InGaN2 (I-42d), +1% biaxial strain in the (001) plane, other dimensions held by vdW-DF => calculated minimum direct band gap 0.568 eV; vs measured: In0.5Ga0.5N (alloy, wurtzite, P63mc): band gap 1.75 eV (film, 295 K, optical absorption)